Co₅Pt₂Pd (space group R3m) was studied in DFT-r2SCAN, where its a-axis lattice constant equals 2.645 Å and its lattice constant c equals 50.39 Å.
Within DFT-r2SCAN, SrRuSb₂ (space group P4/nmm) is found to have an a-axis lattice constant of 4.401 Å, a lattice constant c of 11.02 Å, a volumetric mass density of 6.724 g/cm3, a mean NN distance of 2.931 Å and a shortest interatomic distance d_min of 2.596 Å.
A (110) film of ZrPd2In (about 7 Å thick) was studied in DFT-PBEsol, where its a-axis lattice constant equals 4.789 Å, its cell length b equals 6.249 Å, its mean NN distance equals 2.755 Å and its z_max − z_min of the atomic positions equals 4.863 Å.
Within DFT-PBEsol, a chlorine-on-sulfur substitution in Mo₄GaTe₄S₄ (space group I4̄m2) (site fraction 1/8) is found to have an a-axis lattice constant of 7.437 Å, a lattice constant c of 10.52 Å, an average of the 3 shortest interatomic distances from the doping site of 2.382 Å and a relative change in mean atomic volume of -0.125 %.
A molybdenum-on-vanadium substitution (site 1 of 2) in HfTi₅V₂N₄ (space group Pm) (25% Mo-doped) was studied in DFT-r2SCAN, where its a-axis lattice constant equals 6.874 Å, its cell length b equals 3.027 Å, its lattice constant c equals 7.085 Å, its average of the 3 shortest interatomic distances from the doping site equals 2.130 Å and its relative change in mean atomic volume equals 0.723 %.
A cadmium-on-aluminum substitution (site 2 of 5) in Ga₃Al₅PAs₇ (space group Pm) (10% Cd-doped) was studied in DFT-r2SCAN, where its a-axis lattice constant equals 9.807 Å, its cell length b equals 4.017 Å, its lattice constant c equals 9.812 Å, its average of the 4 shortest interatomic distances from the doping site equals 2.570 Å and its relative change in mean atomic volume equals 1.276 %.
NaCa₂AgBr₆ (space group R3) was studied in DFT-r2SCAN, where its a-axis lattice constant equals 7.275 Å and its lattice constant c equals 19.91 Å.
Within DFT-r2SCAN, Bi₂MoO₆ (space group P4₂/mnm) is found to have an a-axis lattice constant of 5.029 Å and a lattice constant c of 10.30 Å.
Within DFT-r2SCAN, an antimony-on-sulfur substitution (site 2 of 3) in orthorhombic lanthanum disulphide (site fraction 1/32) is found to have an a-axis lattice constant of 8.213 Å, a cell length b of 16.59 Å, a lattice constant c of 4.138 Å, an average distance from the dopant site to its nearest neighbor of 2.448 Å and a relative change in mean atomic volume of 0.675 %.
Nb₇Rh₆ (space group R3̄m) was studied in DFT-r2SCAN, where its a-axis lattice constant equals 5.233 Å, its lattice constant c equals 26.52 Å, its volumetric mass density equals 10.04 g/cm3, its mean NN distance equals 2.627 Å and its shortest interatomic distance d_min equals 2.553 Å.
A magnesium-on-antimony substitution in Rb₂SbF₅ (rubidium pentafluoroantimonate(III)) (space group Cmcm) (site fraction 1/4) was studied in DFT-HSE06, where its a-axis lattice constant equals 6.421 Å, its cell length b equals 14.74 Å, its lattice constant c equals 6.720 Å, its average of the 5 shortest interatomic distances from the doping site equals 2.002 Å and its relative change in mean atomic volume equals -1.189 %.
A phosphorus-on-sulfur substitution (next to 3 Pt) in Sn₂Pt₃S₂Se₈ (space group P3m1) (site fraction 1/6) was studied in r2SCAN+D3(BJ), where its a-axis lattice constant equals 3.736 Å, its lattice constant c equals 27.64 Å, its average of the 3 shortest interatomic distances from the doping site equals 2.406 Å and its relative change in mean atomic volume equals -0.655 %.
A copper-on-palladium substitution in K₂PdS₂ (space group Immm) (site fraction 1/7) was studied in DFT-r2SCAN, where its a-axis lattice constant equals 3.604 Å, its cell length b equals 7.153 Å, its lattice constant c equals 9.356 Å, its average of the 4 shortest interatomic distances from the doping site equals 2.344 Å and its relative change in mean atomic volume equals -0.229 %.
Within DFT-r2SCAN, MgSc₄Ag (space group P4/mmm) is found to have an a-axis lattice constant of 3.279 Å, a lattice constant c of 12.84 Å, a volumetric mass density of 3.753 g/cm3, a mean NN distance of 3.092 Å and a shortest interatomic distance d_min of 2.965 Å.
Within DFT-r2SCAN, a fluorine-on-boron substitution in Pt₂B (space group P6₃/mmc) (site fraction 1/8) is found to have an a-axis lattice constant of 2.943 Å, a lattice constant c of 10.36 Å, an average of the 6 shortest interatomic distances from the doping site of 2.343 Å and a relative change in mean atomic volume of 1.299 %.
Within DFT-r2SCAN, AlZrTe (space group P4/nmm) is found to have an a-axis lattice constant of 4.593 Å, a lattice constant c of 6.554 Å, a volumetric mass density of 5.904 g/cm3, a mean NN distance of 2.786 Å and an average distance d_avg from Te to the 9 nearest atoms of 3.103 Å.
Within DFT-r2SCAN, Se substituting for O (next to 2 Cu) in Sr2CuO3 (space group Immm) (1 in 15) is found to have an a-axis lattice constant of 3.651 Å, a cell length b of 4.085 Å, a lattice constant c of 12.61 Å, an average of the 2 shortest interatomic distances from the doping site of 2.332 Å and a relative change in mean atomic volume of 7.921 %.
In the lab, Y2CoMnO6 (P21/c) shows a = 5.231, b = 5.586 Å (300 K, synchrotron powder diffraction, on the paper's own axes). Within DFT-r2SCAN, Y₂CoMnO₆ (space group P2₁/c) is found to have an a-axis lattice constant of 5.227 Å, a cell length b of 5.568 Å, a lattice constant c of 9.101 Å, a volumetric mass density of 5.914 g/cm3, a mean NN distance of 1.988 Å and an angle between the a and c axes of the conventional cell of 124.7 degrees.
Within DFT-r2SCAN, Ag3Cu4 (space group R-3m) is found to have an a-axis lattice constant of 2.740 Å and a lattice constant c of 45.68 Å.
When CaFe3O5 (Cmcm) is measured, a = 3.021, b = 10.009, c = 12.643 Å (diffraction, on the paper's own axes). CaFe3O5 (space group Cmcm) was studied in DFT-r2SCAN, where its a-axis lattice constant equals 3.035 Å, its cell length b equals 9.933 Å, its lattice constant c equals 12.69 Å, its volumetric mass density equals 4.995 g/cm3, its mean NN distance equals 2.018 Å and its average distance d_avg from Ca to the 6 nearest atoms equals 2.357 Å.
Within DFT-PBEsol, a magnesium-on-zinc substitution in CrRu₂Zn (space group P4/mmm) (12.5% Mg-doped) is found to have an a-axis lattice constant of 2.890 Å, a lattice constant c of 6.169 Å, an average of the 14 shortest interatomic distances from the doping site of 2.772 Å and a relative change in mean atomic volume of 0.666 %.
Sb substituting for Sn (4-fold site) in Sn2GeSi3N8 (space group R3m) (1 in 4) was studied in DFT-r2SCAN, where its a-axis lattice constant equals 5.788 Å, its lattice constant c equals 14.83 Å, its average of the 4 shortest interatomic distances from the doping site equals 2.056 Å and its relative change in mean atomic volume equals 1.151 %.
Within DFT-PBEsol, Bi3AsS6 (space group Cm) is found to have an a-axis lattice constant of 19.14 Å, a cell length b of 10.83 Å and a lattice constant c of 13.53 Å.
Within DFT-PBEsol, Ag₇Sn (space group Immm) is found to have an a-axis lattice constant of 5.808 Å, a cell length b of 5.818 Å, a lattice constant c of 8.206 Å, a volumetric mass density of 10.47 g/cm3, a mean NN distance of 2.904 Å and an average distance d_avg from Sn to the 12 nearest atoms of 2.905 Å.